Calculations on VNb2C (space group P63/mmc) with PET-OMat-S (machine-learned potential) (remark: not the ground state) yield a formation energy from the elements of -0.16 eV/atom. With DFT (PBEsol), we obtain for B1 LuN a density of states within about 0.2 eV of the Fermi energy of 0.042 states/eV per atom, a Hill-averaged shear modulus GH of 153.0 GPa, a Young's modulus E in the Hill approximation of 360.0 GPa, a c11 of 400.8 GPa, a c12 of 77.74 GPa and a c44 of 147.6 GPa. With DFT (r2SCAN), we obtain for rock-salt LiCl (space group #225) (+3% (110) biaxial strain, out-of-plane dimension fixed) (remark: doubtful) an energy difference ΔE with respect to the unstrained lattice of 8.186 meV atom⁻¹. Calculations on ordered Mg0.5Zn0.5O (space group #187) ((0001)-plane biaxial strain: -1%) with GW (G0W0 from PBE) yield a calculated lowest direct bandgap of 3.826 eV. Experimentally, Mg0.5Zn0.5O (alloy, P63mc) has a band gap of 4.5 eV (film). With DFT (PBEsol), we obtain for ε-FeSi (space group P213) (at 4 GPa) a unit cell dimension a of 4.383 Å, a density of 6.623 g/cm3, an average nearest-neighbour interatomic distance of 2.251 Å, a min. Fe–1NN distance of 2.251 Å, a d_max from Fe to its first coordination shell of 2.689 Å and a ΔV/V0 of -1.586 %. When FeSi (B20, P213) at ambient pressure is measured, a = 4.49 Å (powder, mechanically alloyed, formed alongside B2 Fe(Al,Si)). When FeSi (cubic, P213) at ambient pressure is measured, the density is 6.1 g/cm³ (298 K). Calculations on TiTaNb2C4 (space group I-4m2) with DFT (r2SCAN) yield a density of states within about 0.2 eV of the Fermi energy of 0.316 states/eV per atom, a Hill-averaged shear modulus GH of 224.8 GPa, a Young's modulus E in the Hill approximation of 542.7 GPa, a c11 of 676.3 GPa, a c12 of 123.1 GPa and a c13 of 125.3 GPa. With HSE06@PBE, we obtain for ordered Cd0.5Zn0.5S (space group #160) a calculated energy band gap of 2.38 eV. With DFT (r2SCAN), we obtain for HfNi2Si2 (space group I4/mmm) (remark: doubtful: it includes the strain energy of another functional's geometry) a formation energy from the elements of -0.78 eV/atom. Calculations on Sc2InN3 (space group #139) with PBE0 yield a calculated energy band gap of 2.29 eV. Calculations on GaBAs2 (space group #115) with DFT (PBE) yield a calculated lowest direct bandgap of 0.627 eV. With PET-OMAD-S (machine-learned potential), we obtain for Zn4Se3O (space group P-43m) a mixing energy relative to ZnSe and ZnO in the F-43m structure of 97.87 meV atom⁻¹. With MACE-MPA-0 (machine-learned potential), we obtain for RuCu2Al (space group #225) a lowest zone-centre optic mode frequency (negative when imaginary) of 169.1 1/cm. Calculations on PtCuAl2 (space group P2/m) with DFT (PBE) yield a K0 of 145 GPa. With PBEsol+SOC, we obtain for A15 Ti3Sb a density of states within about 0.2 eV of the Fermi energy of 1.632 states/eV per atom. With DFT (r2SCAN), we obtain for Mo3NbN4 (space group #123) (at the lattice parameters of Ti3NbN4) a density of states within about 0.2 eV of the Fermi energy of 0.630 states/eV per atom. With DFT-LDA, we obtain for antifluorite Li2Se (space group #225) a VRH Poisson's ratio of 0.204, a longitudinal wave speed cL in a polycrystal of 5.025 km s⁻¹, a transverse acoustic velocity vT in polycrystalline form of 3.063 km s⁻¹ and a Debye temperature derived from elastic moduli of 392.2 K.